Computed values

Compound  Space group  System  Theory  Remark  Result  experimental value
ordered Sn0.5Si0.5O2  Cmmm, No. 65  (001) biaxial strain, ε = +2%  PBEsol  -  energy difference ΔE with respect to the unstrained lattice 9.219 meV atom⁻¹; half-trace of the in-plane stress tensor (compression negative) 7.517 GPa  -
Fe2IrPd  P4/mmm  +1.6% biaxial strain in the (001) plane  PBE  -  total magnetic moment per atom 0.00 μ_B/atom  -
TaSc3O7  C2221, No. 20  +1.6% biaxial strain parallel to (010), zero out-of-plane strain  mBJ  -  harmonic average of the effective mass of holes over crystal directions 1.998 m_e  -
Ir3RuO8  R-3, No. 148  -  vdW-DF2  doubtful: the average over energy may be far from the value at the Fermi level itself, and can even change the other way  DOS near EF (about ±0.4 eV) 0.659 states/eV per atom  -
InAlSb2  R3m  -3% uniaxial strain along [0001], other dimensions held  PBE  -  mean nearest-neighbour distance 2.707 angstrom; minimum first-shell distance around In 2.800 angstrom; maximum first-shell In–neighbour separation r_max 2.819 angstrom  -
ordered Pb3P0.5As1.5  R-3m, No. 166  (0001) biaxial strain, ε = +1%  PBE  doubtful: the k-mesh, or the interpolation on it, may be too coarse  electronic density of states at the Fermi level N(EF) 0.164 states/eV per atom  -
ordered Mg0.25Cd0.75F2  Immm, No. 71  -  PBE  -  volumetric mass density 4.787 g/cc; mean nearest-neighbour distance 2.118 angstrom; lattice parameter along the a axis 6.888 angstrom; cell parameter along the b axis 7.177 angstrom; cell parameter along the c axis 7.208 angstrom; mean Cd-site bond distance (CN = 6) 2.268 angstrom  -
ZrSiO4  P21/c  -  r2SCAN  -  formation enthalpy -3.18 eV per atom  ZrSiO4 (phase not stated): formation enthalpy -2036 kJ/mol (298 K)
YNaF4  R-3m, No. 166  -  PBEsol  -  theoretical smallest direct gap 7.030 eV  -
K3B2V3O12  P-62m, No. 189  -  PBE+U  -  average volume per atom 12.0 Å³ per atom  -
CsCl-type CsBr  Pm-3m, No. 221  -  PBE  -  average volume per atom 42.4 Å³ per atom  -
TaScPb2O6  P4/mmm, No. 123  pressure: 2 GPa  r2SCAN  doubtful  CBM effective mass 0.47 m_e  -
AlSb  F-43m  -3.6% biaxial strain in the (001) plane  HSE06@PBE  -  theoretical VBM–CBM gap 1.46 eV  unstrained AlSb (sphalerite, F-43m): band gap 1.6 eV (298 K)
TiW  Cmmm  -1% biaxial strain in the (001) plane  PBEsol  -  maximum first-shell W–neighbour separation r_max 2.724 angstrom; strain along the (001) plane normal 1.196 %  -
Bi2O3  P42/mcm, No. 132  -  LDA  -  average volume per atom 16.5 Å³ per atom  Bi2O3 (P-421c): volume 16.88 Å³/atom (diffraction)
MnPS3  C2/m  +1.6% biaxial strain in the (001) plane  PBE  -  largest single-site spin moment (m_max) 4.111 μB  unstrained MnPS3 (C2/m): ordered moment 4.43 μB (for Mn, by neutron diffraction)
ordered Mg0.5Zn0.5O  P3m1, No. 156  uniaxially strained by +2% along [0001]  PBE  -  average volume per atom 12.5 Å³ per atom  -
Al2Ta  P6222, No. 180  -  PBEsol  -  average volume per atom 16.5 Å³ per atom  -
Al4PAs2Sb  Cm, No. 8  -  PBE  doubtful: it includes the strain energy of another functional's geometry  formation enthalpy -0.40 eV per atom  -
ordered ZnSe0.8Te0.2  I-4m2, No. 119  -  r2SCAN  -  formation enthalpy -0.78 eV per atom  -
TlKI2  P4/mmm, No. 123  -  PBE  without LO-TO splitting  highest phonon wavenumber at q = 0 (without LO–TO splitting) 93 cm-1  -
GeScSbTe4  -  two-dimensional (2D) nanosheet  PBE  doubtful  IP 5.73 eV  -
V2O3  Pnma  on the lattice of Ti2O3  PBE  -  mean nearest-neighbour distance 2.015 angstrom; mean V-site bond distance (CN = 7) 2.101 angstrom  -
HfWSe4  P3m1, No. 156  -  PET-OMat-S (machine-learned potential)  doubtful: it includes the strain energy of another functional's geometry  formation enthalpy -0.73 eV per atom  -